[HSE06] cubic PdPtTa6 in Pm-3, no. 200: enthalpy of formation = -0.4 eV atom⁻¹
[PBEsol] NaHgTe in C2/m: hole eff. mass (directional harmonic avg.) = 0.364 m_e
[GW (G₀W₀@r2SCAN)] rhombohedral BeHg2Te4Zn in R3m, no. 160: computed smallest direct gap = 1.061 eV
[PBEsol+D3(BJ)] BaCdO2 in P4/nmm (remark: doubtful): hole eff. mass (directional harmonic avg.) = 1.043 m_e
[r2SCAN] marcasite FeS2, uniaxial [010] strain of +1.2%: lattice parameter a = 4.424 angstrom, b = 5.466 angstrom, unit-cell parameter c = 3.376 angstrom, ρ = 4.880 g/cm3, average distance from each atom to its closest neighbor = 2.223 angstrom, minimum first-shell distance around Fe = 2.249 angstrom [experiment: FeS2 (Pnnm): a = 4.445, b = 5.425, c = 3.386 Å (diffraction, on the paper's own axes); unstrained FeS2 (marcasite, Pnnm): density = 4.92 g/cm³ (specific gravity)]
[r2SCAN+D3(BJ)] stibnite S3Sb2, sheared by +0.75% between the [001] and [010] axes: hole eff. mass (directional harmonic avg.) = 0.652 m_e, strain energy per atom = 0.138 meV atom⁻¹, shear stress σs = 0.243 GPa
[PBEsol] tetragonal CsH2Rb in P4/mmm, no. 123: electron effective mass = 0.38 m_e
[TPSSh] tetragonal MnSiTe4Tl2 in I-42m, no. 121: largest on-site spin moment = 4.403 Bohr magnetons
[HSE06] Ca4Al2Ge2AsP in Pm, on the lattice of Sr4Al2Ge2AsP: computed E_gap = 0.8 eV
[MS-PBEl] cubic NiReSn in F-43m, no. 216, with the lattice vectors of MnNiSn: density of states N(E) averaged over approximately EF ± 0.2 eV = 0.868 states/eV per atom, average vF = 3.010 10⁵ m/s, spin polarization near EF = -33.01 %, largest on-site spin moment = 1.758 Bohr magnetons
[optB86b-vdW] Ag2CuNTe4 in I-4 (remark: doubtful: it includes the strain energy of another functional's geometry): enthalpy of formation = 0.3 eV atom⁻¹
[r2SCAN] cubic NpSn3 in Pm-3m, no. 221, (001)-plane biaxial strain: +1.5%: magnetic moment per atom = 0.0 μ_B/atom
[AM05] B20-type GeMn, spin arrangement: tetrahedral: magnetic moment per atom = 0.0 μ_B/atom [experiment: GeMn (cubic B20 (FeSi type), P213): saturation moment per atom = 1 μB (ceramic, high-field magnetisation)]
[PET-MAD-S 1.6 (machine-learned potential)] Hg4SSe2Te in I-42m: average volume per atom = 30 Å³ per atom
[MS-PBEl] monoclinic AgO8P2Rh in C2/m, no. 12, (001)-plane biaxial strain: +2%: computed E_gap = 0.0 eV
[rev-vdW-DF2] trigonal HfPt2S2Se4 in P3m1, no. 156: average volume per atom = 22 Å³ per atom
[MACE-MPA-0 (machine-learned potential)] orthorhombic CeNi in Cmcm, no. 63 (remark: doubtful: it relaxed to a cell whose proportions differ from the given one's by over 8%): bulk elastic modulus = 55 GPa [experiment: bulk modulus = 25 GPa (295 K, powder X-ray diffraction under pressure)]
[r2SCAN] InScGe2O7 in C2: enthalpy of formation = -2.3 eV atom⁻¹
[PET-OMat-S (machine-learned potential)] orthorhombic IrPt3W4 in Fmm2, no. 42, uniaxial [010] strain of +1.6%: strain energy per atom = 6.065 meV atom⁻¹, applied uniaxial stress (σ > 0 for tension) = 7.755 GPa
[HISS] B2 CoGa in Pm-3m, +3.6% uniaxial strain along [001]: density of states N(E) averaged over approximately EF ± 0.2 eV = 0.331 states/eV per atom, average vF = 3.127 10⁵ m/s
[r2SCAN] Ti2Co2Ag in P4/mbm, on the lattice of Hf2Co2Ag: bulk elastic modulus = 74 GPa
[HSE06] Ti10Zn8GaGe in I4/mmm: enthalpy of formation = -0.2 eV atom⁻¹
[PBEsol] cubic CaFeO6PbSr in F-43m, no. 216: R(589 nm) = 37.98 %, refractive index n (λ = 589 nm) = 2.582, extinction coefficient κ (λ = 589 nm) = 1.955, refractive index n (λ = 193 nm) = 1.917, extinction coefficient κ (λ = 193 nm) = 1.362
[PBEsol+D3(BJ)] rhombohedral AuBa2N in R3m, no. 160 (remark: doubtful: it includes the strain energy of another functional's geometry): enthalpy of formation = -0.6 eV atom⁻¹
[vdW-DF-cx] monoclinic AgGaO4Zn2 in C2, no. 5: computed E_gap = 0.1 eV
[HSE06] Cu2SiTe3 in Cm, Cm order: computed E_gap = 0.0 eV
[PBEsol] Fe2PtNi3 in R-3m: density of states N(E) averaged over approximately EF ± 0.4 eV = 1.050 states/eV per atom, spin polarization near EF = -38.08 %, largest on-site spin moment = 2.710 Bohr magnetons
[mBEEF] Ta4OsFe3 in P4/mmm: density of states N(E) averaged over approximately EF ± 0.2 eV = 0.574 states/eV per atom, spin polarization near EF = 52.11 %, largest on-site spin moment = 1.883 Bohr magnetons
[PBEsol] tetragonal AgCu5P in P4/mmm, no. 123, (100)-plane biaxial strain: +1.2%: density of states N(E) averaged over approximately EF ± 0.2 eV = 0.349 states/eV per atom, strain energy per atom = 1.820 meV atom⁻¹, average in-plane stress (tensile positive) = 1.934 GPa
[HSE06] monoclinic Mn3O8Te in P2, no. 3: magnetic moment per atom = 0.9 μ_B/atom
[r2SCAN] Ti3HfC4 in Cmmm, -3% biaxial strain in the (001) plane, other dimensions held: density of states N(E) averaged over approximately EF ± 0.2 eV = 0.127 states/eV per atom, average in-plane stress (tensile positive) = -21.96 GPa
[PBEsol] cubic MnPt12Ti3 in Im-3m, no. 229: C44 = 148.8 GPa, largest on-site spin moment = 4.040 Bohr magnetons, isotropic Poisson ratio (VRH) = 0.303, longitudinal sound speed in the polycrystalline material = 4.837 km/s, transverse sound velocity vt of the polycrystalline aggregate = 2.569 km/s, Debye temperature from elastic constants = 348.5 K